Simulation summary

Task: estimate the LAK result for TaW in Cmmm, No. 65.
Answer: calculated band gap 0.00 eV

Task: estimate the revTPSS result for Ge8S3Se3Te2 in Pm, No. 6.
Answer: calculated band gap 0.40 eV

Task: estimate the optB88-vdW result for InPtAgGa in F-43m.
Answer: calculated band gap 0.00 eV

Q: What does PW91 give for LiYTe2 in R-3m, No. 166?
A: The calculated band gap is 0.82 eV.

Q: What does mBJ give for gamma-Li3PO4?
A: The calculated band gap is 8.57 eV.
Measurements on Li3PO4 (Pnma) find a band gap of 8.0 eV (γ, single crystal).

Q: What does PBE+D3(BJ) give for Ba2AgSb in Fm-3m, No. 225 (+1% biaxial strain in the (110) plane, other dimensions held)?
A: The calculated band gap is 0.16 eV.

Q: What does DFT (PBE) give for In4Ga2P5As in Pm, No. 6?
A: The calculated band gap is 0.32 eV.

Q: What does vdW-DF-cx give for InB3Sb4 in P-43m, No. 215?
A: The calculated band gap is 0.00 eV.

Q: What does HSE06@PBE give for cubic SrHfO3 in Pm-3m?
A: The calculated band gap is 5.57 eV.
Experiment gives SrHfO3 (Pm-3m) a band gap of 6.1 eV (cubic perovskite).

Task: estimate the HSE06 hybrid DFT result for Ga2SeS in P-6m2.
Answer: calculated band gap 1.97 eV

Q: What does DFT-LDA give for Ag2Cu3AuSn2 in Pm (on the lattice of Ag2Cu3NiSn2)?
A: The calculated band gap is 0.00 eV.

Q: What does r2SCAN meta-GGA give for SnSe2 in I-42d, No. 122?
A: The calculated band gap is 1.68 eV.
Experimentally, SnSe2 (P-3m1) has a band gap of 1.0 eV (n-type).

Task: estimate the rev-vdW-DF2 result for InI in Cmcm, No. 63 (+1.6% uniaxial strain along [010]).
Answer: calculated band gap 1.32 eV

Q: What does DFT (PBEsol) give for ScAlO3 in P3m1 (at 10 GPa)?
A: The calculated band gap is 4.00 eV.

Q: What does DFT (PBE) give for ScNbGa2 in Pmm2, No. 25?
A: The calculated band gap is 0.00 eV.

Q: What does DFT (PBE) give for cubic Ba2BiTaO6 in Fm-3m (+2% uniaxial strain along [111])?
A: The calculated band gap is 2.63 eV.
Measurements on Ba2BiTaO6 (R-3) find a band gap of 3.2 eV (film, 40 nm, optical absorption).